Task: estimate the r2SCAN+D3(BJ) result for AgC6F5 [Cmcm, no. 63].
Answer: average volume per atom 12.5 Å^3/atom
Experimentally, it has a volume of 13.15 Å³/atom (173 K, diffraction).

Q: What does PET-OMat-S+D3(BJ) (machine-learned potential) give for C13H12N2O2 [P-1, no. 2] (pressure: 3 GPa)?
A: The average volume per atom is 7.9 Å^3/atom.
Experiment gives C13H12N2O2 (P-1) at ambient pressure a volume of 10.06 Å³/atom (298 K, diffraction).